Computed values

1. Be1 Te2 Zn1 (I-42d, tetragonal): HISS Debye temperature Θ_D from the average sound velocity 285.7 K
2. As3 Ba3 N8 O6 P3 (P1, triclinic): SCAN (remark: doubtful: it includes the strain energy of another functional's geometry) ΔH_f -1.44 eV/atom
3. Si1 Y3 Zn2 (P4/mmm, tetragonal), on the lattice of Y3Zn2Ga: PBEsol (remark: without LO-TO splitting) highest Γ-point phonon frequency 250 cm-1
4. As1 B6 P2 Sb3 (P3m1, trigonal): SevenNet-l3i5 (machine-learned potential) ΔH_f 0.16 eV/atom
5. Cs2AuCdI (P4/nmm), at 8 GPa: PBEsol (remark: without LO-TO splitting) highest Γ-point phonon frequency 144 cm-1
6. Ge1 Ru2 Si1 Y1 (I4mm, tetragonal): r²SCAN ρ_0 × λ (∥ c) 10.47 10⁻¹⁶ Ω m²
7. Au1 In1 Zr1 (F-43m, cubic), -0.75% biaxial strain in the (111) plane: PBEsol computed VBM–CBM gap 0.42 eV
8. Sc3SiC (Pm-3m): r²SCAN a 4.418 angstrom, ρ 3.368 g/cc, mean nearest-neighbour (NN) spacing 2.392 angstrom, average bond length from Si to its 12 closest atoms 3.124 angstrom
9. Ca2AgSi (Fm-3m): PBEsol DOS near E_F (about ±0.2 eV) 0.429 states/eV per atom, Fermi-surface average of v_F 5.329 10⁵ m/s, Voigt–Reuss–Hill shear modulus 21.95 GPa, E_VRH 57.50 GPa, second-order elastic constant C11 61.60 GPa, second-order elastic constant C12 44.68 GPa
10. ordered Mg0.375Cd0.625S0.625Te0.375 (P3m1, trigonal): r²SCAN ΔH_f -0.95 eV/atom
11. iron monoxide (FeO) (P42/mmc, tetragonal): PBEsol (remark: not the ground state) lowest q = 0 optical phonon frequency ν_opt (minus sign if imaginary) 172.9 cm-1
12. Cu2 O3 Si1 (Imm2, orthorhombic): PBEsol DOS near E_F (about ±0.2 eV) 0.314 states/eV per atom
13. As2 Ca1 La1 Pd2 (P-3m1, trigonal), +2.4% uniaxial strain along [11-20]: HSE12s+SOC DOS near E_F (about ±0.2 eV) 0.224 states/eV per atom, tension-positive uniaxial stress 2.612 GPa
14. ordered GaP0.4Sb0.6 (I-4m2, tetragonal), on the lattice of Al5P2Sb3: HSEsol computed min. direct gap 0.748 eV [experiment: GaP0.4Sb0.6 (alloy, zinc blende, F-43m): band gap = 1.04 eV (film, 300 K, spectroscopic ellipsometry)]
15. magnesium metasilicate (MgSiO3) (R32, rhombohedral): LDA (remark: without LO-TO splitting) highest Γ-point phonon frequency 833 cm-1 [experiment: MgSiO3 (R-3): highest zone-centre phonon = 802 cm⁻¹ (powder, 293 K, Raman spectroscopy)]
16. Nb5Ag (Cmmm), -3% uniaxial strain along [100]: r2SCAN+D3(BJ) volume 17.3 Å³/atom